[r2SCAN] MoSnB (space group Cmcm): net magnetization = 0.0 μ_B/atom
[r2SCAN] Ni4Zn3Sn (space group C2/m): net magnetization = 0.0 μ_B/atom
[r2SCAN+rVV10] Mg2CdO3 (space group P-3m1): conduction-band density of states effective mass = 0.33 m0, hole density-of-states effective mass = 7.06 m0, smallest splitting between the lowest and next conduction bands near the conduction band minimum = 4.00 eV, m*_e along the lightest axis = 0.31 m0, effective electron mass m_n* in the direction of largest mass = 0.35 m0, absolute CBM offset between spin channels = 0.00 eV
[r2SCAN+rVV10] Sn2GeS3 (space group Pnma): formation energy from the elements = -0.4 eV/atom
[HSE06, as a correction to r2SCAN+rVV10] InNHF(100) slab (space group P212121): HSE06 ionization potential of the most stable surface = 7.54 eV, E_vac − E_C (HSE06) = 4.06 eV
[r2SCAN+rVV10] BeSc2Te4 (space group Fd-3m): formation energy from the elements = -1.1 eV/atom
[r2SCAN] ZrAs2(101) slab (space group Pnma): γ_surf = 1.1 J m-2
[r2SCAN] Ti2CN (space group I41/amd), (100) surface: γ_surf = 1.6 J m-2
[r2SCAN] Re7CN2 (space group Amm2): net magnetization = 0.0 μ_B/atom
[r2SCAN+rVV10] CaLa3N (space group Pm-3m): calculated band-gap energy = 0.0 eV
[DD-RSH-CAM] Mg22Ti6O27 (space group P2/m): calculated band-gap energy = 2.4 eV
[r2SCAN] BiSbO3 (space group P21/c): formation energy from the elements = -1.4 eV/atom
[r2SCAN] Ba8MgSc3Nb4O24 (space group Pm-3m): elastic shear modulus = 92 GPa, E-modulus = 230 GPa
[r2SCAN] Mg13Cd4Al12 (space group I-43m): net magnetization = 0.0 μ_B/atom
[HSE06] delafossite CuGaO2 (space group R-3m): calculated E_g^dir = 3.80 eV, calculated E_gap with SO coupling = 2.42 eV, mass density = 6.25 g/cm³, energy relative to competing phases = -20 meV atom⁻¹ [lab value: band gap 2.55 eV (powder, optical absorption), density 6.034 g/cm³ (X-ray); CuGaO2 (Pna21): band gap 1.47 eV (powder, diffuse reflectance absorption edge)]
[r2SCAN] PdCd(101) slab (space group P4/mmm): work function φ = 4.5 eV